DFT results

Experiment gives TiCu2Al (Fm-3m) a volume of 13.66 Å³/atom (diffraction). TiCu₂Al in No. 99 was studied in GGA-PBEsol, where its average volume per atom equals 13.4 Å^3/atom. Within PET-OMat-S (machine-learned potential), MnCoNi₆ in No. 123 (under uniaxial strain of -3% in the [001] direction) is found to have an average volume per atom of 11.0 Å^3/atom. W₃MoS₇Se in No. 156 was studied in GFN1-xTB (tight binding), where its average volume per atom equals 17.3 Å^3/atom. Ba₂TaZrO₆ in No. 123 was studied in MACE-MPA-0 (machine-learned potential), where its average volume per atom equals 14.8 Å^3/atom. Within GGA-PBE, NaSc2AuO4 in C2/m is found to have an average volume per atom of 14.3 Å^3/atom. Experiment gives TlI (Pm-3m) a volume of 36.99 Å³/atom (diffraction). Within AM05, rocksalt TlI is found to have an average volume per atom of 42.1 Å^3/atom. As measured, unstrained BeO (P42/mnm) has a volume of 6.97 Å³/atom (diffraction). β-BeO (biaxially strained by -2% in the (001) plane) was studied in Tersoff (force field), where its average volume per atom equals 7.7 Å^3/atom. Rb2N2O3Se2S in Pm (+0.8% biaxial strain in the (001) plane) was studied in GGA-PBEsol, where its average volume per atom equals 24.1 Å^3/atom. ZrVSe4 in Pc (+1.6% biaxial strain in the (001) plane) was studied in DFT-LDA, where its average volume per atom equals 21.0 Å^3/atom. In₂GaAlAs₄ in No. 25 was studied in PBE+D4, where its average volume per atom equals 25.5 Å^3/atom. PtMoSe₂Te₂ in No. 156 was studied in rev-vdW-DF2, where its average volume per atom equals 23.3 Å^3/atom. Measurements on unstrained SrCu5 (P6/mmm) find a volume of 16.21 Å³/atom (diffraction). CaCu5-type SrCu₅ (biaxially strained by +1.5% in the (0001) plane) was studied in AM05, where its average volume per atom equals 15.6 Å^3/atom. Experiment gives Nb2O5 (C2/c) a volume of 11.91 Å³/atom (diffraction). Within MACE-MPA-0 (machine-learned potential), Nb2O5 in P2/m (remark: doubtful) is found to have an average volume per atom of 14.5 Å^3/atom. Measurements on LiNbO2 (P63/mmc) find a volume of 9.66 Å³/atom (diffraction). LiNbO2 in P63/mmc was studied in PET-OMat-S (machine-learned potential), where its average volume per atom equals 9.9 Å^3/atom. Within rev-vdW-DF2, GePb₃C₄ in No. 25 is found to have an average volume per atom of 17.1 Å^3/atom. Within GGA-PBEsol, CdZnSn₄O₁₀ in No. 38 is found to have an average volume per atom of 13.7 Å^3/atom.